Calculated properties

At the GGA-PBEsol level, La2Fe2Si2C in C2/m shows a volume of 17 Å³/atom.
At the r²SCAN level, cadmium zinc sulfide (CdZn2S3) in I-4m2 ((001)-plane biaxial strain: +1.5%) shows a volume of 22 Å³/atom.
According to LDA, Rb2YScSeS3 in Pm has a volume of 25 Å³/atom.
At the HSE level, Mg3HgSe2Te2 in P3m1 shows a volume of 30 Å³/atom.
At the r²SCAN level, lanthanum aluminum selenide (LaAlSe2) in P2_1 shows a volume of 25 Å³/atom.
At the PET-OMAD-S (machine-learned potential) level, tetragonal HfO2 shows a volume of 11 Å³/atom. When HfO2 (P21/c) is measured, the volume is 11.53 Å³/atom (diffraction).
At the TPSS level, magnesium silver aluminum selenide (Mg2AgAlSe4) in I-42m ((001)-plane biaxial strain: +1.6%) shows a volume of 26 Å³/atom.
According to MEAM (force field), 2H-AlN (uniaxial strain ε = -0.5% along [0001]) has a volume of 10 Å³/atom. Experimentally, unstrained AlN (P63mc) has a volume of 10.43 Å³/atom (diffraction).